Al₅PAsSb₃ [Imm2, no. 44], at 1 GPa / SCAN / V/N: 25.7 Å³/atom
ordered Ga₀.₂Al₀.₈N [I-4, no. 82] / DFT (PBEsol) (remark: doubtful) / electron effective mass m*: 0.37 mₑ
MgCN₂ [R-3m, no. 166], +0.75% biaxial strain in the (0001) plane / HSE12 / calculated minimum direct band gap: 6.206 eV
PbSiN₂ [I-42d, no. 122], on the lattice of CaSiN2 / DFT (r2SCAN) (remark: without LO-TO splitting) / highest Γ-point phonon frequency: 1085 cm⁻¹
Y₂S₃ [P-3m1, no. 164] / SevenNet-0 (machine-learned potential) / lowest ω_opt(Γ) (< 0 if imaginary): 87.31 cm⁻¹
Sn2Si2CGe3 [Amm2] / SevenNet-0 (machine-learned potential) (remark: doubtful: it relaxed to a cell whose proportions differ from the given one's by over 8%) / K_0: 53 GPa
Mn₃V₂ [I4/mmm, no. 139], on the lattice of V2Ru3 / PBEsol+SOC (remark: doubtful) / near-Fermi-level density of states (DOS, window half-width ≈ 0.2 eV): 0.947 states/eV per atom / maximum spin magnetic moment on a single atom: 1.953 Bohr magnetons / maximum absolute local orbital moment: 0.020 Bohr magnetons
IrNaSe₂ [R-3m, no. 166] / DFT (PBEsol) / calculated E_g: 0.64 eV
HfMgN₂ [R-3m, no. 166], -1.5% uniaxial strain along [0001], other dimensions held / DD-PBE0 / calculated minimum direct band gap: 3.246 eV
In3Al2As5 [R3m], +3% uniaxial strain along [0001] / DFT (r2SCAN) / calculated E_g: 0.46 eV
IrLiSe₂ [P-3m1, no. 164] / DFT (r2SCAN) / V/N: 18.1 Å³/atom
Ta2C [R-3m] / hybrid DFT (HSE06) / V/N: 13.9 Å³/atom [observed: Ta2C (P-3m1): volume = 13.77 Å³/atom (293 K, diffraction)]